DFT results

Within DFT (LDA), B1 Ca1 Cu1 N1 [P4/nmm, #129] is found to have a volume of 12 Å³/atom.
Within DFT-r2SCAN, ZrAu2Zn [Fm-3m] is found to have a volume of 18 Å³/atom.
Within r²SCAN+SOC, Ge1 Li2 Te4 Zn1 [I-4, #82] is found to have a volume of 30 Å³/atom.
ZrTaAlC [P63mc] was studied in DFT-PBEsol, where its volume equals 15 Å³/atom.
Within PET-OMAD-S (machine-learned potential), Ir1 Rh2 [Immm, #71] is found to have a volume of 14 Å³/atom.
As measured, unstrained KNbO3 (P4mm) has a volume of 12.98 Å³/atom (diffraction). Within DFT (LDA), rhombohedral KNbO3 [R3m, #160] (+1.5% uniaxial strain parallel to [11-20]) is found to have a volume of 13 Å³/atom.
Within DFT-PBEsol, ordered Cd0.6Hg0.4Se0.8Te0.2 [Cm, #8] is found to have a volume of 30 Å³/atom.
Ag1 In3 La2 [P3m1, #156] was studied in r²SCAN+SOC, where its volume equals 28 Å³/atom.
ordered Ga0.625Al0.375Te0.125Se0.875 [P3m1, #156] (-2.25% (0001) biaxial strain) was studied in rVV10, where its volume equals 26 Å³/atom.
Within DFT-PBEsol, ordered Mg0.25Cd0.75F2 [Immm, #71] is found to have a volume of 14 Å³/atom.
Within PET-OMat-S (machine-learned potential), Ge1 Si5 [I-4m2, #119] (at 1 GPa) is found to have a volume of 21 Å³/atom.
Cu3 Ir1 Mg6 Rh2 [C2/m, #12] (at 12 GPa) was studied in DFT-PBEsol, where its volume equals 13 Å³/atom.
Al1 N4 Y3 [R3m, #160] was studied in HISS, where its volume equals 16 Å³/atom.
Within PET-OMat-S (machine-learned potential), Au1 Bi1 Ca2 [Fm-3m, #225] (-1.5% (001) biaxial strain) is found to have a volume of 27 Å³/atom.
Within DFT-PBEsol, stannite Ag2ZnSiS4 is found to have a volume of 20 Å³/atom.
In6 P1 Sb5 [C222, #21] was studied in DFT (LDA), where its volume equals 32 Å³/atom.
Within BEEF-vdW, Al3 Ge4 La4 Pt1 [C2, #5] is found to have a volume of 24 Å³/atom.
Ag2Cu5 [I4/mmm] was studied in EAM (force field), where its volume equals 14 Å³/atom.
MgZn3Se3Te [P3m1] (+0.5% biaxial strain in the (11-20) plane) was studied in DFT-r2SCAN, where its volume equals 25 Å³/atom.
Ge1 Ir1 Li1 Zr1 [F-43m, #216] was studied in DFT-r2SCAN, where its volume equals 15 Å³/atom.
Within optB88-vdW, LaNb2Al4 [I4/mmm] is found to have a volume of 20 Å³/atom.
Within DFT-PBEsol, Ta2Mo4C3N3 [P3m1] is found to have a volume of 10 Å³/atom.
Within OFR2, Ag4Zn2InGa [Cmmm] is found to have a volume of 17 Å³/atom.
Within DFT-r2SCAN, ordered Sc0.75In0.25N [Pmmm, #47] (+1.2% (010) biaxial strain) is found to have a volume of 12 Å³/atom.
Ta3NbAs4O4 [P1] was studied in DFT-PBEsol, where its volume equals 15 Å³/atom.
Within PBEsol+D3(BJ)-ATM+SOC, CsAgPo [P4/nmm] (+2% biaxial strain in the (001) plane) is found to have a volume of 35 Å³/atom.
ordered Mg0.5Hg0.5S0.25Se0.75 [P3m1, #156] was studied in LDA+SOC, where its volume equals 26 Å³/atom.
CsLuS2O8 [P-3m1] was studied in SevenNet-0 (machine-learned potential), where its volume equals 19 Å³/atom.
Al3 As2 B2 P3 [R3m, #160] was studied in DFT-r2SCAN, where its volume equals 18 Å³/atom.
Ag1 Mo2 Pt1 [Pmm2, #25] was studied in BEEF-vdW, where its volume equals 16 Å³/atom.
C1 Te2 [Pa-3, #205] (at 1.5 GPa) was studied in PET-OMat-S+D3(BJ) (machine-learned potential), where its volume equals 30 Å³/atom.
Experimentally, NiTi (P21/m) has a volume of 13.73 Å³/atom (diffraction). B33 NiTi [Cmcm, #63] was studied in DFT (LDA), where its volume equals 13 Å³/atom.